Computed values

Task: estimate the MACE-MPA-0 (machine-learned potential) result for Zr3NbSi4 (Pm, No. 6) (remark: without LO-TO splitting).
Answer: top optical phonon 371 cm-1

Q: What does DFT-r2SCAN give for Cd2Pb2SnS5 (R3m) (on the lattice of Mg2Pb2SnS5) (remark: without LO-TO splitting)?
A: The top optical phonon is 269 cm-1.

Task: estimate the DFT-r2SCAN result for K2AcSbSe4 (P2/m) (on the lattice of K2AcSbTe4) (remark: without LO-TO splitting).
Answer: top optical phonon 139 cm-1

Task: estimate the HSEsol result for Zr2N (I4_1/amd, No. 141) (+4.5% biaxial strain in the (001) plane) (remark: without LO-TO splitting).
Answer: top optical phonon 578 cm-1

Q: What does DFT-HSE06 give for Mg2Cu3Sb (P-3m1, No. 164) (remark: without LO-TO splitting)?
A: The top optical phonon is 253 cm-1.

Q: What does DFT-PBEsol give for CeFeGe3 (I4mm, No. 107) (at 2.5 GPa) (remark: without LO-TO splitting)?
A: The top optical phonon is 344 cm-1.

Q: What does DFT (LDA) give for Pb2MgSnSe4 (P2/m, No. 10) (remark: without LO-TO splitting)?
A: The top optical phonon is 194 cm-1.

Q: What does HISS give for Ti3TaC (Pm-3m, No. 221) (remark: without LO-TO splitting)?
A: The top optical phonon is 616 cm-1.

Q: What does DFT-PBEsol give for Ba4TeSe3 (R-3m, No. 166) (remark: without LO-TO splitting)?
A: The top optical phonon is 156 cm-1.

Task: estimate the DFT-r2SCAN result for ScInN2 (R3m, No. 160) (-1.5% biaxial strain in the (0001) plane) (remark: without LO-TO splitting).
Answer: top optical phonon 606 cm-1

Q: What does EAM (force field) give for Au4Ag (I4/mmm, No. 139) (remark: without LO-TO splitting)?
A: The top optical phonon is 140 cm-1.

Q: What does PET-MAD-S 1.6 (machine-learned potential) give for Fr4CuBr3 (Cmmm) (remark: without LO-TO splitting)?
A: The top optical phonon is 82 cm-1.

Task: estimate the DFT-r2SCAN result for HfTaNi4Si4 (Cmmm, No. 65) (at 10 GPa) (remark: without LO-TO splitting).
Answer: top optical phonon 587 cm-1

Task: estimate the DFT-PBEsol result for ZrNb3Al2C2 (P3m1, No. 156) (remark: without LO-TO splitting).
Answer: top optical phonon 642 cm-1

Task: estimate the DFT-PBEsol result for SrZnOS (P6_3mc, No. 186) (remark: without LO-TO splitting).
Answer: top optical phonon 603 cm-1

Q: What does DFT-r2SCAN give for Ir3Pb2Al (P4/mmm, No. 123) (on the lattice of Ir3Ga2Al) (remark: without LO-TO splitting)?
A: The top optical phonon is 408 cm-1.

Q: What does PET-MAD-S 1.6 (machine-learned potential) give for Sr6Ca2N4Se (R3m, No. 160) (+1.6% biaxial strain in the (0001) plane) (remark: without LO-TO splitting)?
A: The top optical phonon is 415 cm-1.

Task: estimate the EAM (force field) result for Al (P6/mmm, No. 191) (remark: without LO-TO splitting).
Answer: top optical phonon 240 cm-1

Q: What does r2SCAN+D3(BJ) give for SnWMoS6 (Cm, No. 8) (remark: without LO-TO splitting)?
A: The top optical phonon is 432 cm-1.

Q: What does DFT-PBEsol give for AgLa2Y (P4/mmm, No. 123) (remark: without LO-TO splitting)?
A: The top optical phonon is 139 cm-1.

Q: What does DFT (LDA) give for BaO (P63mc) (remark: without LO-TO splitting)?
A: The top optical phonon is 388 cm-1.
In experiments on BaO (Fm-3m), the highest zone-centre phonon is 146 cm⁻¹ (infrared TO mode).

Q: What does DFT-HSE06 give for MgCd4Se2Te3 (R3m) (at 6 GPa) (remark: without LO-TO splitting)?
A: The top optical phonon is 316 cm-1.

Q: What does DFT-r2SCAN give for AgTlGeF6 (P312) (remark: without LO-TO splitting)?
A: The top optical phonon is 599 cm-1.

Task: estimate the PBE0 result for RbVCl3 (P6_3/mmc, No. 194) (remark: not the ground state; without LO-TO splitting).
Answer: top optical phonon 328 cm-1

Task: estimate the DFT-HSE06 result for Au3Cu (Pm-3m, No. 221) (remark: without LO-TO splitting).
Answer: top optical phonon 154 cm-1

Task: estimate the MACE-MPA-0 (machine-learned potential) result for MnPt8 (I4/mmm, No. 139) (remark: without LO-TO splitting).
Answer: top optical phonon 196 cm-1

Q: What does CHGNet 0.3.0 (machine-learned potential) give for CoNiCuSn2 (P3m1, No. 156) (-2% biaxial strain in the (11-20) plane) (remark: without LO-TO splitting)?
A: The top optical phonon is 241 cm-1.

Q: What does DFT-PBEsol give for CoCuSn2 (I-4m2, No. 119) (remark: without LO-TO splitting)?
A: The top optical phonon is 192 cm-1.

Q: What does GFN1-xTB (tight binding) give for SnSi3 (R-3m) (+3% biaxial strain in the (0001) plane) (remark: without LO-TO splitting)?
A: The top optical phonon is 457 cm-1.

Task: estimate the PET-OMAD-S (machine-learned potential) result for γ-MoC (remark: without LO-TO splitting).
Answer: top optical phonon 590 cm-1

Task: estimate the DFT-PBEsol result for Zr2RuVN4 (P3m1, No. 156) (remark: without LO-TO splitting).
Answer: top optical phonon 647 cm-1

Q: What does PET-OMAD-S (machine-learned potential) give for WGeSi (Fdd2, No. 43) (remark: without LO-TO splitting)?
A: The top optical phonon is 348 cm-1.